Calculated properties

tetragonal strontium carbide, under uniaxial strain of -2% in the [110] direction by DFT (r2SCAN) => lattice constant a 4.071 Å, lattice constant c 6.822 Å, density 3.280 g/cm³, mean distance to the nearest neighbour 1.764 Å, shortest distance from Sr to its first shell of neighbours 2.784 Å, longest distance from Sr to its first shell of neighbours 2.980 Å [experiment: unstrained SrC2 (I4/mmm): a = 4.11 Å, density = 3.19 g/cm³ (pycnometry)]